We ran DFT (PBEsol) on Mo2C (space group Pbcn) and found that its volume is 12.2 A^3/atom.
When Mg2Cu (space group P6_222, no. 180) (+2% axial strain in the [1-100] direction) is calculated with PET-MAD-S 1.6 (machine-learned potential), the volume is 17.9 A^3/atom. Experimentally, unstrained Mg2Cu (Fddd) has a volume of 18.22 Å³/atom (diffraction).
When wurtzite cadmium(II) telluride (at 1.5 GPa) is calculated with PET-OMat-S+D3(BJ) (machine-learned potential), the volume is 33.5 A^3/atom. Experimentally, CdTe (F-43m) at ambient pressure has a volume of 34.01 Å³/atom (diffraction).
When 4H-ZnSe (space group P63mc) is calculated with DFT (r2SCAN), the volume is 22.8 A^3/atom. In the lab, ZnSe (F-43m) shows a volume of 22.76 Å³/atom (diffraction).
When Cd5Se2Te3 (space group I-4m2) (at 3 GPa) is calculated with DFT (PBE), the volume is 31.4 A^3/atom.
We ran GFN1-xTB (tight binding) on Ga4NAs3 (space group P3m1, no. 156) and found that its volume is 21.2 A^3/atom.
When Zr2As3NS12 (space group Pm) is calculated with DFT (PBE), the volume is 26.6 A^3/atom.
We ran DFT (PBE) on Ga3Al2PAs4 (space group R3m) (-1% uniaxial strain along [0001]) and found that its volume is 22.9 A^3/atom.
We ran GFN1-xTB (tight binding) on MnP-type NiSi (space group Pnma) (-2% biaxial strain in the (001) plane) (remark: doubtful: it relaxed to a cell whose proportions differ from the given one's by over 8%) and found that its volume is 13.7 A^3/atom. Experiment gives unstrained NiSi (Pnma) a volume of 12.15 Å³/atom (diffraction).
When BiGaO3 (space group C2/m, no. 12) (+1.6% axial strain in the [001] direction) is calculated with PET-OMat-S (machine-learned potential), the volume is 13.9 A^3/atom.
We ran DFT (PBEsol) on GeOSe (space group P4/nmm, no. 129) and found that its volume is 18.8 A^3/atom.
When bcc Sn (space group Im-3m) is calculated with DFT-LDA, the volume is 25.5 A^3/atom. Experimentally, Sn (I41/amd) has a volume of 27.05 Å³/atom (diffraction).
When Cs4K2Co2O5 (space group C2/m, no. 12) is calculated with PBE+U, the volume is 23.9 A^3/atom.
We ran DFT (PBEsol) on Fe2CoNi (space group Fm-3m) (at 3 GPa) and found that its volume is 11.0 A^3/atom.
We ran DFT (PBE) on RuPt4 (space group I4/mmm, no. 139) (ε_biax = -1.5% in the (001) plane) and found that its volume is 15.0 A^3/atom.
When SbAlP2 (space group R3m, no. 160) is calculated with PET-OMat-S (machine-learned potential), the volume is 26.5 A^3/atom.